DFT-PBEsol gives Mn$_{2}$FeZn (P4/mmm) (remark: without LO-TO splitting) a top zone-centre optical mode of 329 cm-1.
HISS+SOC predicts that CdHg$_{2}$Zn$_{2}$Se$_{5}$ (R3m) (+1.2% biaxial strain in the (0001) plane) has a calculated energy gap of 1.04 eV.
r2SCAN+D3(BJ) gives CdZn$_{3}$SnO$_{6}$ (R3m) an electron effective mass of 0.12 m0.
PET-OMAD-S (machine-learned potential) predicts that NaKPdH$_{2}$ (I4mm) has a ΔE$_{f}$ of -0.23 eV/atom.
DFT-HSE06 predicts that InAl$_{2}$P$_{2}$Sb (I-4m2) (at 8 GPa) has a calculated E$_{g}$ (direct) of 1.726 eV.
PET-OMAD-S (machine-learned potential) predicts that Sr$_{3}$STe$_{2}$ (P-3m1) (remark: without LO-TO splitting) has a top zone-centre optical mode of 209 cm-1.
DFT-r2SCAN predicts that Au$_{3}$Zn (P-6m2) has an electronic DOS in a window of about ±0.2 eV centered on the Fermi energy of 0.295 states/eV per atom, an average electron speed at the Fermi level of 10.04 10⁵ m/s, a direction-averaged Drude plasma frequency of 7.729 eV, an unscreened plasma energy in the basal plane of 7.785 eV, an ω$_{p}$ ∥ c of 7.617 eV and a bulk resistivity × MFP, directional mean of 9.703 10⁻¹⁶ Ω m².
DFT-PBEsol predicts that Ta$_{3}$Pt$_{4}$ (I4/mmm) has a bulk modulus B$_{0}$ of 264 GPa.
DFT-r2SCAN predicts that La$_{2}$MnCoSi$_{6}$ (Amm2) (-2.25% biaxial strain in the (001) plane) (remark: without LO-TO splitting) has a top zone-centre optical mode of 399 cm-1.
HSE06+D3(BJ) gives GeSn$_{2}$Se$_{6}$ (C2/m) a calculated energy gap of 0.94 eV.
optB88-vdW gives Ba2SrRe2O8 (R-3m) (remark: not the ground state) a largest local spin magnetic moment μ$_{spin}$ of 1.235 μ_B.
DFT-PBEsol gives FrAlO$_{2}$ (Fd-3m) a bulk modulus B$_{0}$ of 98 GPa.
PET-OMat-S (machine-learned potential) gives BeZnSi$_{2}$Sb$_{2}$P$_{2}$ (C2) a transverse sound velocity v$_{t}$ of the polycrystalline aggregate of 3.152 km/s and a Θ$_{D}$ (elastic) of 371.4 K.
DFT-r2SCAN predicts that Be$_{2}$Zr (P6/mmm) has a calculated energy gap of 0.00 eV.
r2SCAN-L gives AgTeO (P1) (-2% biaxial strain in the (001) plane) a V/N of 20.3 Å3/atom.
r2SCAN+SOC predicts that TiTa$_{2}$Nb$_{3}$ (P4/mmm) has a V/N of 17.8 Å3/atom.
DFT-PBEsol gives ZnAl$_{2}$Se$_{4}$ (zinc aluminum selenide) (I-42m) (-1% biaxial strain in the (110) plane) a V/N of 23.0 Å3/atom. In experiments on unstrained ZnAl2Se4 (I-4), the volume is 23.58 Å³/atom (diffraction).
rMS-RPBEl predicts that Cs$_{6}$Au$_{4}$BrCl (I4/mmm) has a ΔE$_{f}$ of -0.75 eV/atom.
EAM (force field) predicts that TaNiCo4 (F-43m) has a V/N of 12.2 Å3/atom.
DFT-r2SCAN gives KSrSb (P6$_{3}$/mmc) a ΔE$_{f}$ of -0.98 eV/atom.
DFT-HSE06 predicts that La$_{6}$As$_{2}$SbP$_{3}$ (C2/m) has a calculated energy gap of 0.00 eV.
PET-MAD-S 1.6 (machine-learned potential) gives In$_{3}$GaSbPAs$_{2}$ (Cm) a lowest Γ-point phonon frequency excluding acoustic modes (imaginary reported as negative) of 42.47 cm-1.
DFT-HSE06 predicts that Ba$_{2}$BiSbO$_{5}$ (P2$_{1}$) has a calculated energy gap of 3.00 eV.
DFT-PBEsol predicts that AuCuCl$_{6}$ (R-3) has an elastic tensor component C$_{44}$ of 19.13 GPa, a VRH Poisson's ratio of 0.268, a longitudinal sound velocity v$_{l}$ (polycrystalline) of 3.149 km/s, a transverse sound velocity v$_{t}$ of the polycrystalline aggregate of 1.772 km/s and a Θ$_{D}$ (elastic) of 210.0 K.